Computed values

1T-titanium ditelluride [P-3m1], 2D form, 1-layer / PBE+D3(BJ) / work function φ: 4.77 eV; vs measured: TiTe2 (1T-CdI2 type, P-3m1): work function 5.5 eV ((001) face, very-low-energy electron diffraction)
ordered Ge1.5Si1.5N4 [P-6], O on the N site (ON) (next to 3 Si), substituted fraction x = 1/16 / GGA-PBEsol (remark: doubtful) / total magnetic moment per cell: 0.500 μB / highest spin moment of any atom: 0.017 μB
CoNiSi4, (11-20) film, about 9 Å thick ({110} on the underlying cubic axes), with Ru for the outermost Co / GGA-PBE / theoretical VBM–CBM gap: 0.00 eV
D019 Mg3Sn(0001) surface, t_film = 7.7 Å / DFT-LDA / work function φ: 3.77 eV
ordered Ta0.375Nb0.625N [Pm], neutral vacancy on the N sublattice (VN) (site 2 of 4), 32-atom host supercell / GGA-PBEsol / DOS near EF (about ±0.4 eV): 0.278 states/eV per atom
aluminum (Al), (001) slab, t_film = 12.1 Å / DFT-LDA (remark: doubtful: it includes the strain energy of another functional's geometry) / surface energy σ: 1.12 J/m^2; vs measured: Al (Fm-3m): mean surface energy 0.98 J/m²
Mg2Cl3Br [P3m1], neutral Cl vacancy (site 2 of 3), 24-atom cell / r²SCAN / total magnetic moment per cell: 1 μB / highest spin moment of any atom: 0.035 μB
TaNbO5 [Pmn21], (100) surface, 9.6 Å film / GGA-PBE / surface energy σ: 0.70 J/m^2